DFT results

[r²SCAN] rock-salt TiO: degree of current spin polarization (negative when minority-spin dominated) = 0.0 %, smallest principal value of the plasma frequency tensor = 5.64 eV, largest principal value of the plasma frequency tensor = 5.64 eV, ρ0λ = 7.6 10⁻¹⁶ Ω m², minimum ρλ over the transport axes = 7.6 10⁻¹⁶ Ω m², ρ0λ along the worst transport axis = 7.6 10⁻¹⁶ Ω m²
[r²SCAN] WOBr3 (C2/m): formation energy = -1.09 eV per atom; vs experimental value: WOBr3 (phase not stated): formation enthalpy = -527 kJ/mol, or -1.09 eV/atom (single crystal)
[r2SCAN, of the electrons alone, at long wavelengths] 1T'''-MoS2: birefringence Δn = 1.310, refractive index = 4.069; vs experimental value: MoS2 (hexagonal, P63/mmc): refractive index = 4.7 (at 589 nm, single value for anisotropic crystal); MoS2 (layered, uniaxial, P63/mmc): size of the birefringence = 1.34 (at 1550 nm, optically negative, spectroscopic ellipsometry)
[r2SCAN+rVV10] NaSH (No. 160): magnetic moment = 0.00 μB per atom
[r2SCAN's bands with HSE06's correction to the gap (with spin-orbit coupling)] pyrite-type MgSe2 (No. 205), temperature: 300, carriers: holes, doping: 19: theoretical band gap with SOC = 2.63 eV
[r2SCAN+rVV10, harmonic] Cs2K2CdP2 (R-3m), element: K: lowest zone-center optical phonon frequency from r2SCAN (imaginary modes shown as negative) = 36 cm⁻¹, highest optical phonon frequency at the Gamma point calculated with r2SCAN without LO/TO splitting = 347 cm⁻¹, r2SCAN frequency of the softest cell-doubling mode (imaginary shown as negative) = 13 cm⁻¹, phonon ω_min (r2SCAN, negative if imaginary, else 0) = 0 cm⁻¹, highest r2SCAN phonon frequency = 378 cm⁻¹, mean phonon wavenumber at the r²SCAN level = 107 cm⁻¹
[r²SCAN] Rh2PtIn intermetallic (No. 139): atomic volume = 15.5 Å³ per atom
[r²SCAN] TmZn2 intermetallic (No. 74): r2SCAN full-QHA average linear CTE at 300 K = 16.0 ppm/°C, percentage of the positive CTE contribution offset by negative-Grüneisen modes at 300 K (r2SCAN) = 0.0 %, Eα² at 300 K (Young's modulus E, mean linear CTE α from r2SCAN) = 27.3 J/(m³ K²)